HSE06 gives Fe5WSi4 (P4/mmm) a volume of 10 Å^3/atom.

PET-OMAD-S+D3(BJ) (machine-learned potential) predicts that C3H5N9 (P-1) (at a pressure of 1.5 GPa) has a volume of 9 Å^3/atom. Experiment gives C3H5N9 (P-1) at ambient pressure a volume of 9.92 Å³/atom (150 K, diffraction).

HSE06 gives Ti3FePdNi3 (P4mm) (cell parameters taken from Mn3FePdNi3) a mean density of states in a window of roughly ±0.2 eV centred on EF of 0.474 states/eV per atom, a spin polarization near the Fermi level of 11.88 % and a highest spin magnetic moment among all atomic sites of 3.379 Bohr magnetons.

PBE0-1/3 predicts that Mg2AgF5 (Cmcm) has a volume of 13 Å^3/atom.

r²SCAN predicts that P9Se4S2 (P-1) (cell parameters taken from As9Se4S2) has a ⟨dNN⟩ of 2.257 Å and an average P-site bond length (first coordination sphere) of 2.458 Å.

HSE06+D3(BJ) gives C7H11NO4 (P21) (at a pressure of 1 GPa) a calculated lowest direct band-gap energy E_dir of 6.357 eV.

MACE-MPA-0 (machine-learned potential) predicts that ThRhSb (F-43m) has a bulk modulus B0 of 124 GPa.

HSE06 gives Na2OsCl6 (R-3) (-1.5% biaxial strain in the (0001) plane, other dimensions held) a net magnetic moment μ of 0.2 μB per atom.

PBEsol predicts that Y2GaInN4 (Cmmm) (cell parameters taken from Y2ScInN4) has a mean density of states in a window of roughly ±0.2 eV centred on EF of 0.030 states/eV per atom.

CHGNet 0.3.0 (machine-learned potential) gives double perovskite strontium copper tungstate a volume of 13 Å^3/atom. As measured, it has a volume of 12.40 Å³/atom (diffraction).

PET-OMat-S (machine-learned potential) gives Hf5C4N (R-3m) a ΔEf of -1.2 eV/atom.

MACE-MPA-0 (machine-learned potential) gives NbAl5 (R32) a ΔEf of -0.3 eV/atom.

r²SCAN predicts that PdV2S2Se4 (C2/m) has a mean density of states in a window of roughly ±0.2 eV centred on EF of 0.259 states/eV per atom.

PBEsol gives ordered La2S0.5Se2.5 (Immm) a calculated lowest direct band-gap energy E_dir of 0.583 eV.

PBEsol gives La4SnAsTe2 (P2/m) a volume of 32 Å^3/atom.

r²SCAN gives NbNiGe (P4/nmm) a mean density of states in a window of roughly ±0.2 eV centred on EF of 0.812 states/eV per atom.

vdW-DF-cx predicts that MgCuSSe (R3m) (remark: doubtful: it includes the strain energy of another functional's geometry) has a ΔEf of -0.7 eV/atom.

HSE06 gives CoNi7 (P-6m2) a mean density of states in a window of roughly ±0.2 eV centred on EF of 0.471 states/eV per atom, a spin polarization near the Fermi level of -60.85 % and a highest spin magnetic moment among all atomic sites of 2.087 Bohr magnetons.

PBEsol predicts that Co2CuAl4 (R-3m) has a mean density of states in a window of roughly ±0.2 eV centred on EF of 0.344 states/eV per atom, a polycrystalline shear modulus in the Voigt-Reuss-Hill approximation of 85.53 GPa, an E_VRH of 214.8 GPa, an elastic stiffness c11 of 279.9 GPa, an elastic stiffness c12 of 105.2 GPa and an elastic stiffness c13 of 74.05 GPa.

HSE06 gives CuRhSnSe4 (Imma) a calculated lowest direct band-gap energy E_dir of 0.926 eV.

PBEsol gives Sr2AgBi (Fm-3m) an E − E(P4/mmm, form 1) of -100.2 meV atom⁻¹.

HSE06 predicts that NaTiS2 (P-3m1) has a volume of 18 Å^3/atom. Measurements on NaTiS2 (R-3m) find a volume of 17.87 Å³/atom (diffraction).

HSE06 gives K2TeBr4I2 (C2/m) (-1% equibiaxial strain in (010)) a calculated Eg of 2.5 eV.

r²SCAN gives Rh5Pd (P-3m1) a ΔEf of 0.0 eV/atom.